First-principles data

crystal, symmetry, method, remark, result, measured
Cs2AgBiBr6, Fm-3m, BLYP, the highest of several, ω_LO(q → 0) 149 cm⁻¹, -
BaTe4O9, C2/c, revPBE+D3, -, ΔH_f -1.33 eV per atom, -
NASICON-type RbTi2(PO4)3, -, RPBE, -, V/N 13.9 Å3/atom, "volume 12.97 Å³/atom (295 K, diffraction)"
lead sesquioxide, P21/c, revPBE, -, a-axis lattice constant 7.775 Å; length of lattice vector b 5.810 Å; c lattice constant 8.079 Å; beta 112.43 deg, -
Li2In2SiSe6, Cc, optB86b-vdW, -, computed minimum direct band gap 1.40 eV, band gap 2.54 eV (powder)
tetragonal terbium phosphate, -, RPBE, "of the electrons alone, at long wavelengths", RI 1.80; optical anisotropy Δn 0.128, "refractive index 1.677 (at 589 nm, in the basal plane)"
skutterudite CoAs3, Im-3, r2SCAN0, -, polycrystalline shear modulus G 109 GPa; isotropic Young's modulus 254 GPa; polycrystalline Poisson's ratio ν 0.167; elastic stiffness c11 293 GPa; elastic stiffness c12 44.2 GPa; elastic stiffness c13 44.2 GPa, -
K2B4O7, P-1, DFT-HSE06, -, "a-axis lattice constant 6.507 Å; length of lattice vector b 9.698 Å; c lattice constant 10.431 Å; unit cell angle ∠(b, c) 89.20 deg; beta 77.40 deg; angle between the a and b axes 78.91 deg", -